Calculated properties

compound, symmetry, theory, result, experiment
zinc-blende ZnS, F-43m, PET-OMat-S (machine-learned potential), Hill shear modulus 33.58 GPa; Young's modulus (Voigt–Reuss–Hill average) 86.75 GPa; single-crystal elastic constant C11 97.08 GPa; single-crystal elastic constant C12 55.68 GPa; single-crystal elastic constant C44 46.43 GPa; Hill-averaged Poisson ratio 0.292, "shear modulus = 32.3 GPa (sphalerite, isotropic polycrystalline average), Young's modulus = 74.5 GPa (Cleartran grade), C11 = 107.9 GPa (cubic, single crystal, 298 K), C12 = 64.8 GPa (cubic (-43m), single crystal), C44 = 43.6 GPa (sphalerite, single crystal, 298 K), Poisson's ratio = 0.29 (sphalerite, CVD material)"
BaCuGaP2, I-4m2, PET-OMAD-S (machine-learned potential), Hill shear modulus 27.67 GPa; Young's modulus (Voigt–Reuss–Hill average) 72.16 GPa; single-crystal elastic constant C11 129.4 GPa; single-crystal elastic constant C12 28.64 GPa; single-crystal elastic constant C13 37.04 GPa; single-crystal elastic constant C33 91.74 GPa, -
monoclinic Ca2As5P, #8, PET-OMAD-S (machine-learned potential), Hill shear modulus 28.28 GPa; Young's modulus (Voigt–Reuss–Hill average) 70.79 GPa; max. Γ phonon freq. (computed cell) 331.4 cm⁻¹; ΔH_mix relative to CaAs3 (C2/m) and CaP3 (C2/m) 10.09 meV per atom; Hill-averaged Poisson ratio 0.251; longitudinal wave speed cL in a polycrystal 4.289 km/s, -
rhombohedral IrCo3Si4, #146, DFT-PBEsol, Hill shear modulus 106.7 GPa; Young's modulus (Voigt–Reuss–Hill average) 279.8 GPa; single-crystal elastic constant C11 382.1 GPa; single-crystal elastic constant C12 174.5 GPa; single-crystal elastic constant C13 172.4 GPa, -
zinc-blende cadmium(II) selenide, #216, SevenNet-l3i5 (machine-learned potential), Hill shear modulus 13.74 GPa; Young's modulus (Voigt–Reuss–Hill average) 37.39 GPa; single-crystal elastic constant C11 55.41 GPa; single-crystal elastic constant C12 39.18 GPa; single-crystal elastic constant C44 19.56 GPa; Hill-averaged Poisson ratio 0.360, "CdSe (F-43m): Young's modulus = 53 GPa (film, on GaSb (211)B substrate, nanoindentation); CdSe (P63mc): shear modulus = 15.3 GPa, Poisson's ratio = 0.37"
YSc2N3, P2/m, PET-MAD-S 1.6 (machine-learned potential), Hill shear modulus 143.4 GPa; Young's modulus (Voigt–Reuss–Hill average) 336.2 GPa, -
Cu, Fm-3m, MACE-MPA-0 (machine-learned potential), Hill shear modulus 45.76 GPa; Young's modulus (Voigt–Reuss–Hill average) 122.9 GPa; single-crystal elastic constant C11 157.6 GPa; single-crystal elastic constant C12 117.4 GPa; single-crystal elastic constant C44 78.57 GPa; Hill-averaged Poisson ratio 0.343, "shear modulus = 48.3 GPa (fcc), Young's modulus = 120 GPa (fcc), C11 = 169 GPa (cubic, single crystal, 298 K, adiabatic), C12 = 121 GPa (fcc, single crystal, 298 K), C44 = 75.1 GPa (A1, single crystal, 298 K, adiabatic), Poisson's ratio = 0.35 (298 K)"
trigonal HgZnSSe, #156, PET-OMAD-S+D3(BJ) (machine-learned potential), Hill shear modulus 18.56 GPa; Young's modulus (Voigt–Reuss–Hill average) 50.87 GPa; single-crystal elastic constant C11 89.20 GPa; single-crystal elastic constant C12 54.07 GPa; single-crystal elastic constant C13 47.29 GPa; single-crystal elastic constant C33 115.7 GPa, -
rhombohedral CoAl3, #166, PET-OMat-S (machine-learned potential), Hill shear modulus 51.10 GPa; Young's modulus (Voigt–Reuss–Hill average) 131.6 GPa; single-crystal elastic constant C11 167.4 GPa; single-crystal elastic constant C12 76.18 GPa; single-crystal elastic constant C13 60.98 GPa; single-crystal elastic constant C33 198.9 GPa, -
monoclinic Cd3ZnSeSTe2, #8, Stillinger-Weber (force field), Hill shear modulus 26.21 GPa; Young's modulus (Voigt–Reuss–Hill average) 67.62 GPa; max. Γ phonon freq. (computed cell) 384.7 cm⁻¹; ΔH_mix relative to Cd3ZnSe2Te2 (Cmm2) and Cd3ZnS2Te2 (Cmm2) 0.609 meV per atom; Hill-averaged Poisson ratio 0.290; longitudinal wave speed cL in a polycrystal 3.980 km/s, -
trigonal KTlTiF6, #156, SevenNet-0 (machine-learned potential), Hill shear modulus 8.07 GPa; Young's modulus (Voigt–Reuss–Hill average) 21.80 GPa; max. Γ phonon freq. (computed cell) 564.7 cm⁻¹; ΔH_mix relative to K2TiF6 (P-3m1) and Tl2TiF6 (P-3m1) 1.968 meV per atom; Hill-averaged Poisson ratio 0.351; longitudinal wave speed cL in a polycrystal 2.801 km/s, -
monoclinic InGaAl4N6, #8, PET-OMat-S (machine-learned potential), Hill shear modulus 102.8 GPa; Young's modulus (Voigt–Reuss–Hill average) 257.4 GPa; max. Γ phonon freq. (computed cell) 787.0 cm⁻¹; ΔH_mix relative to GaAl2N3 (Cm) and InAl2N3 (Cm) 0.917 meV per atom, -